Simulation summary

TaNiAl2 (I4/mmm) was studied in DFT (PBE), where its density equals 8.235 g cm⁻³, its mean distance to the closest neighbouring atom equals 2.687 Å, its cell parameter a equals 4.547 Å, its unit cell dimension c equals 5.728 Å and its ⟨d⟩ from the Ta site to its 8 NNs equals 2.687 Å. Ta₂MoGa (Fm-3m) was studied in DFT (PBEsol), where its density equals 13.41 g cm⁻³, its mean distance to the closest neighbouring atom equals 2.768 Å, its cell parameter a equals 6.393 Å and its ⟨d⟩ from the Ga site to its 8 NNs equals 2.768 Å. MgMoN2 (P63/mmc) was studied in DFT-LDA, where its density equals 6.461 g cm⁻³, its mean distance to the closest neighbouring atom equals 2.114 Å, its cell parameter a equals 2.863 Å, its unit cell dimension c equals 10.74 Å and its ⟨d⟩ from the Mg site to its 6 NNs equals 2.161 Å. Measurements on it find a = 2.911, c = 10.55 Å (powder XRD). Within r2SCAN meta-GGA, Cs₂PbSnBr₆ (P4/mmm) (ordered P4/mmm structure with 33% unlike-atom pairs) is found to have a density of 4.357 g cm⁻³ and a mean distance to the closest neighbouring atom of 3.171 Å. Within DFT (PBE), FeNi₂ (Cmmm) is found to have a density of 8.568 g cm⁻³, a mean distance to the closest neighbouring atom of 2.501 Å, a cell parameter a of 3.538 Å, a length of lattice vector b of 10.69 Å and a unit cell dimension c of 3.552 Å. Measurements on FeNi2 (awaruite, Pm-3m) find a density of 8.1 g/cm³ (natural mineral, specific gravity, minor Co, S and SiO2). Y₃AsSe₃ (R3m) was studied in DFT (PBEsol), where its density equals 5.930 g cm⁻³, its mean distance to the closest neighbouring atom equals 2.882 Å, its cell parameter a equals 9.840 Å, its unit cell dimension c equals 5.795 Å and its ⟨d⟩ from the Y site to its 14 NNs equals 3.373 Å. LiAlBiNbO6 (Pm) was studied in DFT (PBEsol), where its density equals 6.096 g cm⁻³, its mean distance to the closest neighbouring atom equals 1.927 Å, its cell parameter a equals 3.970 Å, its length of lattice vector b equals 3.855 Å, its unit cell dimension c equals 7.686 Å and its interaxial angle β in the conventional cell equals 90.91 deg. Ga3LuO6 (Cm) was studied in DFT (PBEsol), where its density equals 6.861 g cm⁻³, its mean distance to the closest neighbouring atom equals 1.889 Å, its cell parameter a equals 12.62 Å, its length of lattice vector b equals 3.170 Å, its unit cell dimension c equals 5.958 Å and its interaxial angle β in the conventional cell equals 102.9 deg.